According to PBE0@PBE, GaAlO3 (R3c) (+0.8% uniaxial strain along [0001]) has a computed E$_g$ of 6.38 eV. Experiment gives GaAlO3 (alloy, R-3c) a band gap of 6.45 eV (film, XPS energy-loss onset).
According to r²SCAN, silver bismuth gallium oxide (Ag$_2$BiGaO$_4$) (P$\bar{3}$m1, #164) has a V/N of 14.8 Å³/atom.
At the HSE level, a sheet of BiSbSe3 (+1.2% biaxial strain in its plane) shows a computed smallest valence-to-conduction band gap at the same k-point of 1.466 eV.
At the GGA-PBEsol level, hexagonal-diamond Ge shows a B$_0$ of 67 GPa. In the lab, Ge (diamond, Fd-3m) shows a bulk modulus of 75.2 GPa (300 K).